Crystal	Space group	Case	Theory	Remark	Result	experimental value
FeCoW2O8	P2	(001) in-plane biaxial strain of +3%, no out-of-plane cell relaxation	PBE	-	largest local magnetic moment (spin contribution) 3.718 μB; energy relative to the unstrained structure 16.68 meV atom⁻¹; average in-plane normal stress (+ tensile, − compressive) 7.902 GPa	-
In2AlPSb2	C2/m	-	PBE	-	V/N 26.7 Å^3/atom	-
anatase-type SnO2	I41/amd	-4.5% isotropic strain within the (100) plane	PBEsol	-	V/N 12.9 Å^3/atom	unstrained SnO2 (P42/mnm): volume 11.92 Å³/atom (diffraction)
Mg2ZnO3	P-3m1	+1% uniaxial strain parallel to [0001]	HSE06@PBE	-	calculated energy band gap 4.60 eV	-
3C-Ag	-	-	PBE	-	density of electronic states g(E) within roughly 0.2 eV on either side of the Fermi level 0.275 states/eV per atom; mean carrier speed at the Fermi energy 13.93 10⁵ m/s	-
Ge2ZrTiO6	R3m	-	PBEsol	-	V/N 13.1 Å^3/atom	-
ordered Ga0.75Al0.25P	P-4m2	-	PBEsol	-	K0 85 GPa	-
In3AgSn	Cm	-	SCAN	doubtful: it includes the strain energy of another functional's geometry	formation energy per atom 0.07 eV/atom	-
SnPb2SiGe4	Amm2	+1.5% biaxial strain in the (010) plane, other dimensions held	SevenNet-l3i5 (machine-learned potential)	-	energy relative to the unstrained structure 4.775 meV atom⁻¹; average in-plane normal stress (+ tensile, − compressive) 1.682 GPa	-
Co4Pd	Immm	-	PET-OMat-S (machine-learned potential)	-	formation energy per atom 0.04 eV/atom	-
Sc2InN3	P-3m1	-1% isotropic strain within the (10-10) plane	r2SCAN	-	lattice constant c 15.48 angstrom; density ρ 5.877 g cm⁻³; mean NN distance 2.245 angstrom; shortest N nearest-neighbour distance 2.228 angstrom; first-shell N bond distance (max.) 2.320 angstrom; strain component in the direction normal to (10-10) 0.536 %	-
ferroelectric LiNbO3	R3c	6 GPa	PBEsol	-	calculated energy band gap 3.56 eV	LiNbO3 (trigonal, R3c) at ambient pressure: band gap 4.2 eV (single crystal)